First-principles data

Task: estimate the PBEsol+D3(BJ) result for monoclinic BiSb₃SeTe₅ (space group Cm, no. 8) (remark: doubtful: it includes the strain energy of another functional's geometry).
Answer: ΔEf -0.13 eV/atom

Q: What does DFT (LDA) give for wurtzite cadmium(II) oxide (space group P6₃mc, no. 186)?
A: The G_VRH is 14.71 GPa, the Hill-averaged Young's modulus is 42.17 GPa, the C11 is 157.1 GPa, the C12 is 124.5 GPa, the C13 is 104.8 GPa and the C33 is 95.46 GPa.

Q: What does DFT-PBE give for M'-type lutetium orthotantalate?
A: The calculated VBM–CBM gap is 4.28 eV.

Task: estimate the DFT (r2SCAN) result for CoAl4 (space group Ccce).
Answer: DOS within ~0.2 eV of EF 0.629 states/eV per atom

Q: What does DFT-PBEsol give for trigonal AlCu₂InO₄ (space group P3̄m1, no. 164) (biaxially strained by -0.8% in the (0001) plane)?
A: The a-axis length is 3.043 Å, the unit cell dimension c is 11.62 Å, the crystal density is 5.929 g cm⁻³, the mean distance to the closest neighbouring atom is 1.901 Å, the shortest bond length from Cu to its first coordination sphere is 1.848 Å and the longest Cu bond length in the first coordination shell is 1.856 Å.

Task: estimate the DFT-PBEsol result for Mg2Cd3O5 (space group Imm2) (on the lattice of Mg2Zn3O5).
Answer: calculated VBM–CBM gap 0.86 eV

Task: estimate the DFT-PBEsol result for tetragonal BaHfO₂S (space group P4/mmm, no. 123).
Answer: mean atomic volume 17.7 Å³ per atom

Q: What does MACE-MPA-0 (machine-learned potential) give for rhombohedral Ge₄S₇Se (space group R3m, no. 160)?
A: The G_VRH is 30.71 GPa, the Hill-averaged Young's modulus is 78.68 GPa, the C11 is 104.4 GPa, the C12 is 37.54 GPa, the C13 is 33.78 GPa and the C33 is 120.4 GPa.

Task: estimate the PBE+D3(BJ) result for monoclinic Sb₄S₄BrI₃ (space group Pm, no. 6) (+1% uniaxial strain parallel to [001]).
Answer: a-axis length 8.368 Å, b lattice parameter 4.017 Å, unit cell dimension c 10.12 Å, crystal density 5.253 g cm⁻³, mean distance to the closest neighbouring atom 2.699 Å and shortest bond length from S to its first coordination sphere 2.506 Å

Task: estimate the vdW-DF-C09 result for L12 ScGa₃ (space group Pm3̄m, no. 221).
Answer: mean atomic volume 16.9 Å³ per atom
When it is measured, the volume is 17.17 Å³/atom (diffraction).

Q: What does PET-MAD-S 1.6 (machine-learned potential) give for monoclinic SnPbSi (space group Pm, no. 6)?
A: The ΔEf is 0.24 eV/atom.

Task: estimate the DFT-PBE result for trigonal AlBNP (space group P3m1, no. 156).
Answer: mean atomic volume 11.6 Å³ per atom

Task: estimate the PW91 result for LiGaHf2O6 (space group Pmm2).
Answer: CBM effective mass 0.61 mₑ

Task: estimate the HSE06@PBE result for MoSeTe (space group P-3m1).
Answer: calculated VBM–CBM gap 0.81 eV

Task: estimate the HSE06@PBE result for A-type lanthanum(III) oxide (biaxially strained by -0.8% in the (0001) plane).
Answer: calculated VBM–CBM gap 5.80 eV
When unstrained La2O3 (P-3m1) is measured, the band gap is 5.5 eV.

Q: What does hybrid DFT (HSE06) give for ZnTe (space group F-43m) (+0.75% biaxial strain in the (001) plane)?
A: The calculated smallest direct gap is 1.900 eV.
Experimentally, unstrained ZnTe (F-43m) has a band gap of 2.26 eV.

Q: What does hybrid DFT (HSE06) give for trigonal lutetium scandium oxide (space group P3m1, no. 156)?
A: The calculated smallest direct gap is 5.812 eV.

Q: What does MACE-MPA-0 (machine-learned potential) give for tetragonal FePtNi₆ (space group P4/mmm, no. 123)?
A: The mean atomic volume is 11.7 Å³ per atom.

Task: estimate the DFT-PBE result for tetragonal Ca₂BiVO₆ (space group I4/m, no. 87) (remark: doubtful).
Answer: CBM effective mass 2.84 mₑ

Task: estimate the DFT-PBE result for Hf2SnSiO8 (space group I-4m2) (+2.4% uniaxial strain along [110], other dimensions held).
Answer: mean distance to the closest neighbouring atom 1.865 Å, shortest bond length from Si to its first coordination sphere 1.665 Å and longest Si bond length in the first coordination shell 1.665 Å

Q: What does DFT-PBEsol give for ZrNb2MoN4 (space group P-3m1) (+1% biaxial strain in the (11-20) plane)?
A: The calculated VBM–CBM gap is 0.00 eV.

Q: What does DFT-PBEsol give for monoclinic Ta₂W₂Ge₃Si₅ (space group Pm, no. 6) (+3.6% uniaxial strain parallel to [001])?
A: The DOS within ~0.4 eV of EF is 0.273 states/eV per atom, the E(ε) − E(0) is 22.55 meV per atom and the uniaxial stress (tension positive) is 13.20 GPa.

Q: What does r2SCAN+rVV10 give for orthorhombic Sn₂BiTaO₆ (space group Amm2, no. 38) (remark: doubtful)?
A: The CBM effective mass is 0.96 mₑ.

Task: estimate the SevenNet-l3i5 (machine-learned potential) result for CoMnP (space group P-62m) (started as P-62m).
Answer: ΔEf -0.63 eV/atom